Calculated properties

* C₇H₄F₂Se (space group P2₁/m, no. 11), at 1 GPa: HLE17 (remark: doubtful) hole mass (harmonic mean over directions) 7.491 m_e
* Sn₂WMoS₈ (space group P3m1, no. 156), -0.5% [1-100] uniaxial strain: rev-vdW-DF2 (remark: doubtful: the cells may differ in a second way, such as a distortion that only some of them made, so their differences needn't come from the stated change) volume 20.1 Å³/atom
* MgSn₃N₄ (space group Pm-3m, no. 221): vdW-DF-cx Poisson's ratio (Hill average) 0.236, longitudinal speed of sound in a polycrystal 6.367 km/s, transverse speed of sound in a polycrystal 3.742 km/s, elastic Debye temperature 522.8 K
* YPt₅As (space group P4/mmm, no. 123): DFT (r2SCAN) elastic constant C33 284.9 GPa, elastic constant C44 53.40 GPa, Poisson's ratio (Hill average) 0.357, longitudinal speed of sound in a polycrystal 4.143 km/s, transverse speed of sound in a polycrystal 1.953 km/s, elastic Debye temperature 254.2 K
* CuAl2-type iron distannide, strained +4.5% in shear between [100] and [001]: PBEsol+DMFT calculated band gap 0.00 eV
* SnZnSSe (space group P3m1): DD-RSH-CAM calculated smallest direct gap 1.816 eV
* BaMgAuSi₂ (space group I-4m2, no. 119): DFT (r2SCAN) bulk modulus 69 GPa
* Zn₂GeVP₄ (space group I-4, no. 82), with the lattice vectors of Zn₂GeSiP₄: DFT (r2SCAN) net magnetic moment 0.12 μB/atom
* Y3ScO6 (space group R-3), +3% uniaxial strain along [0001]: MACE-MPA-0 (machine-learned potential) energy relative to the unstrained cell 4.917 meV/atom, uniaxial stress, positive in tension 3.727 GPa
* PuRu (space group Pm-3m, no. 221), +0.8% [110] uniaxial strain: DFT (LDA) (remark: doubtful) net magnetic moment 2.12 μB/atom
* bromoform (CHBr₃) (space group P6₃, no. 173), at 8 GPa: HSE06+D3 mean electron effective mass 0.68 m_e
* Sr₄Mg₄SnSb₃ (space group Pm, no. 6): PET-OMAD-S (machine-learned potential) (remark: without LO-TO splitting) highest zone-center phonon frequency 224 cm-1
* Sr₂CoBiO₆ (space group I4/m, no. 87): r2SCAN-L density of states within about 0.2 eV of the Fermi level 0.454 states/eV per atom, largest spin moment on one atom 0.006 μB
* ScNi₂Cd (space group Fm-3m, no. 225): SevenNet-l3i5 (machine-learned potential) (remark: without LO-TO splitting) highest zone-center phonon frequency 170 cm-1
* double perovskite Ba₂YSbO₆: evGW0@r2SCAN calculated smallest direct gap 6.367 eV, median energy of the optical transitions 11.53 eV
* Sn₂Cd₃S₃Se₂ (space group Imm2, no. 44): vdW-DF2 calculated smallest direct gap 0.897 eV
* MnP-type molybdenum monoarsenide: r2SCAN+SOC density of states within about 0.2 eV of the Fermi level 0.539 states/eV per atom
* Hf₄CN (space group I4₁md, no. 109): DFT (r2SCAN) density of states within about 0.4 eV of the Fermi level 0.429 states/eV per atom
* CrAu₅ (space group Cmmm, no. 65): PET-OMat-S (machine-learned potential) volume 17.5 Å³/atom
* TiPt₂S₅Se (space group P3m1, no. 156), biaxial ε∥ = -1%, (0001) plane: HSE06+D3(BJ) calculated smallest direct gap 0.833 eV
* delafossite copper scandium oxide (space group R-3m, no. 166): evGW@r2SCAN calculated band gap 4.23 eV; vs experiment: optical gap 3.88 eV (3-layer polytype, powder, UV-vis absorption spectra)
* UPtSn (space group P-62m), +1% uniaxial strain along [1-100]: DFT (PBEsol) mean transverse strain -0.366 %
* Zr3PbC (space group Cmcm), +1.6% biaxial strain in the (010) plane, other dimensions held: DFT (r2SCAN) mean distance to the nearest neighbour 2.486 Å, shortest distance from C to its first shell of neighbours 2.316 Å, longest distance from C to its first shell of neighbours 2.378 Å
* W₂S₃Se (space group R3m, no. 160): HSE06+D3(BJ) calculated smallest direct gap 1.466 eV
* Nb₂Co₃NiSi₄ (space group P-4m2, no. 115): DFT (PBEsol) density of states within about 0.2 eV of the Fermi level 0.570 states/eV per atom, spin polarisation near the Fermi level 5.27 %, largest spin moment on one atom 0.295 μB, shear modulus (Hill average) 103.2 GPa, Young's modulus (Hill average) 267.1 GPa, elastic constant C11 321.9 GPa
* Hg₂Zn₂SeTe₃ (space group P-4m2, no. 115): GW (G0W0@HSE06) calculated smallest direct gap 0.765 eV, median energy of the optical transitions 4.439 eV
* Ag₃Au₃O₄ (space group R-3m, no. 166), +1.2% [0001] uniaxial strain: DFT (LDA) density of states within about 0.2 eV of the Fermi level 0.739 states/eV per atom
* CaNi₂GeSi (space group P4/nmm, no. 129): HISS elastic constant C44 61.19 GPa, Poisson's ratio (Hill average) 0.296, longitudinal speed of sound in a polycrystal 5.836 km/s, transverse speed of sound in a polycrystal 3.143 km/s, elastic Debye temperature 420.3 K
* sodium lanthanum titanate (NaLaTi₂O₆) (space group P4/mmm, no. 123), biaxial ε∥ = +2%, (100) plane: DFT (r2SCAN) lattice constant c 7.983 Å, density 4.884 g/cm³, mean distance to the nearest neighbour 2.104 Å, shortest distance from La to its first shell of neighbours 2.670 Å, longest distance from La to its first shell of neighbours 2.745 Å, strain normal to the (100) plane -1.236 %
* K₂AgAuS₂ (space group C2/m, no. 12): EV93 calculated smallest direct gap 2.869 eV
* SnNi₄S₄ (space group I-42m, no. 121): r2SCAN+rVV10 volume 16.2 Å³/atom
* C₂₆H₁₆Se₂ (space group P2₁/c, no. 14): r2SCAN+D3(BJ) calculated band gap 2.28 eV